First-principles data

According to DFT (PBEsol), Au$_2$Cu (P$\bar{3}$m1, trigonal) ((0001) plane strained biaxially by +1.5%, remaining dimensions unchanged) has a density of states N(E) averaged over approximately E$_F$ ± 0.2 eV of 0.299 states/eV per atom and a Fermi-surface average of v$_F$ of 11.04 10⁵ m/s.

According to DFT-LDA, CoAg2Cu (R3m) (-3% uniaxial strain along [0001]) has a computed band gap of 0.00 eV.

At the DFT (PBE) level, Cd$_2$MgS$_4$Zn (P3m1, trigonal) shows a volume per atom of 24.1 Å3/atom.

According to DFT (r2SCAN), FeMg$_3$O$_8$Si$_2$ (Pmc2$_1$, orthorhombic) has an effective mass of electrons of 2.87 m_e.

At the MACE-MPA-0 (machine-learned potential) level, Al2CS (R3m) (remark: without LO-TO splitting) shows a highest Γ-point phonon frequency of 697 1/cm.

According to DFT (PBEsol), AlCNbTi (P$\bar{6}$m2, hexagonal) ((0001) in-plane biaxial strain of +0.5%) has a cell parameter a of 3.065 angstrom, a c of 13.75 angstrom, a density of 5.336 g/cm3, an average nearest-neighbor distance ⟨d$_{NN}$⟩ of 2.306 angstrom, a minimum first-shell distance around Nb of 2.179 angstrom and a distance from niobium to the furthest atom in its first coordination sphere of 2.179 angstrom.

At the r2SCAN0+D4 level, Al5P3As2 (R3m) shows a computed band gap of 2.92 eV.

According to DFT (PBE), niobium pentachloride (NbCl$_5$) (P2$_1$/c, monoclinic) has a computed smallest direct gap of 2.079 eV. As measured, NbCl5 (C2/m) has a band gap of 2.7 eV.

At the DFT (PBE) level, KBiTe2 (R-3m) shows a G$_H$ of 14.26 GPa, a Young's modulus (Voigt–Reuss–Hill average) of 35.90 GPa, an elastic tensor component C$_{11}$ of 47.85 GPa, an elastic tensor component C$_{12}$ of 12.77 GPa and an elastic tensor component C$_{13}$ of 16.09 GPa.

At the PW91 level, SSe$_3$Te$_2$Zn$_6$ (P3m1, trigonal) shows a ΔE$_f$ of -0.62 eV/atom.

At the HSE06@PBE level, Li2ZrMoO6 (R3) (at 7.5 GPa) shows a computed band gap of 4.50 eV.

At the DFT (PBE) level, O$_4$VW (Pmma, orthorhombic) (uniaxial [100] strain of +1%) shows a distance from tungsten to the furthest atom in its first coordination sphere of 1.994 angstrom and an average transverse strain of -0.394 %.

According to DFT (PBE), scandium tantalate (ScTaO$_4$) (P$\bar{4}$m2, tetragonal) (constrained to the YTaO$_4$ lattice) has an average nearest-neighbor distance ⟨d$_{NN}$⟩ of 2.035 angstrom and a ⟨d$_{NN}$⟩ (Sc site, 4-fold coordination) of 2.082 angstrom.

At the SevenNet-l3i5 (machine-learned potential) level, Zr4CdSnC2 (P-6m2) (remark: without LO-TO splitting) shows a highest Γ-point phonon frequency of 504 1/cm.

At the DFT (PBEsol) level, C$_2$HfSi (Cm, monoclinic) (+4.5% shear, axes [010] and [100]) shows an average nearest-neighbor distance ⟨d$_{NN}$⟩ of 1.957 angstrom, a minimum first-shell distance around Hf of 2.104 angstrom and a distance from hafnium to the furthest atom in its first coordination sphere of 2.221 angstrom.

According to PBE+U, K3MnF5 (P4/mbm) has a largest single-site spin moment (m$_{max}$) of 4.610 Bohr magnetons.

According to DFT (r2SCAN), NbP$_2$Ta (P$\bar{6}$m2, hexagonal) (under 16 GPa pressure) has a density of states N(E) averaged over approximately E$_F$ ± 0.2 eV of 0.141 states/eV per atom.

According to DFT (PBE), Sc2MnS4Cl2 (I4/mmm) has a ΔE$_f$ of -1.27 eV/atom.

According to DFT-LDA, face-centered cubic metallic lithium has a density of states N(E) averaged over approximately E$_F$ ± 0.2 eV of 0.503 states/eV per atom and a Fermi-surface average of v$_F$ of 7.813 10⁵ m/s.

At the DFT (PBE) level, Al$_3$As$_2$P (Imm2, orthorhombic) shows a cell parameter a of 3.998 angstrom, a lattice parameter b of 11.99 angstrom, a c of 5.654 angstrom, a density of 3.206 g/cm3 and an average nearest-neighbor distance ⟨d$_{NN}$⟩ of 2.419 angstrom.

According to SCAN, Re$_3$V (Cmmm, orthorhombic) has a density of states N(E) averaged over approximately E$_F$ ± 0.2 eV of 0.801 states/eV per atom and a Fermi-surface average of v$_F$ of 5.846 10⁵ m/s.

At the DFT-LDA level, GeSSe (P3m1, trigonal) shows a bulk modulus of 40 GPa.

At the PBE+D3(BJ) level, Mo$_3$S$_8$W (Imm2, orthorhombic) shows a distance from molybdenum to the furthest atom in its first coordination sphere of 2.407 angstrom.

At the DFT (r2SCAN) level, C$_3$Ta$_2$V (I4/mmm, tetragonal) ((001) in-plane biaxial strain of -0.75%) shows a cell parameter a of 3.075 angstrom, a c of 13.27 angstrom, a density of 11.88 g/cm3, an average nearest-neighbor distance ⟨d$_{NN}$⟩ of 2.144 angstrom, a minimum first-shell distance around C of 2.113 angstrom and a distance from carbon to the furthest atom in its first coordination sphere of 2.328 angstrom.

According to PBE+D3(BJ), W3ReSSe7 (P3m1) has a density of states N(E) averaged over approximately E$_F$ ± 0.4 eV of 0.252 states/eV per atom.

According to PBE+D4, calcium copper oxychloride (Ca$_2$CuO$_2$Cl$_2$) (I4/mmm, tetragonal) ((001) in-plane biaxial strain of +1.2%) has a computed band gap of 0.00 eV. In experiments on unstrained Ca2CuO2Cl2 (I4/mmm), the band gap is 2.0 eV (single crystal, 77 K, scanning tunnelling spectroscopy).

According to MS2, cubic HfO2 (Fm-3m) has a reciprocal of the direction-averaged inverse hole effective mass of 0.701 m_e.

According to DFT (PBEsol), A15 Cr$_3$Ge (uniaxial [110] strain of -2%) has a density of 8.253 g/cm3, an average nearest-neighbor distance ⟨d$_{NN}$⟩ of 2.315 angstrom, a minimum first-shell distance around Ge of 2.493 angstrom, a distance from germanium to the furthest atom in its first coordination sphere of 2.537 angstrom and an average transverse strain of 0.546 %. Measurements on unstrained Cr3Ge (cubic, Pm-3n) find a density of 7.68 g/cm³.

At the DFT (PBE) level, CoFe$_2$Rh (Cmcm, orthorhombic) ((001) in-plane biaxial strain of -1.5%) shows a volume per atom of 12.3 Å3/atom.

At the rVV10 level, Co$_2$Sn$_2$Th (P4/nmm, tetragonal) (ferromagnetically ordered) shows a total magnetic moment per atom of 0.12 μ_B/atom.

At the DFT (PBEsol) level, magnesium metatitanate (MgTiO$_3$) (I4/mcm, tetragonal) (remark: doubtful) shows an effective mass of electrons of 0.78 m_e.

At the PET-MAD-S 1.6 (machine-learned potential) level, C$_2$Ge$_5$Si$_5$Sn$_2$ (R3m, rhombohedral) (uniaxial [0001] strain of -2%) shows a volume per atom of 19.6 Å3/atom.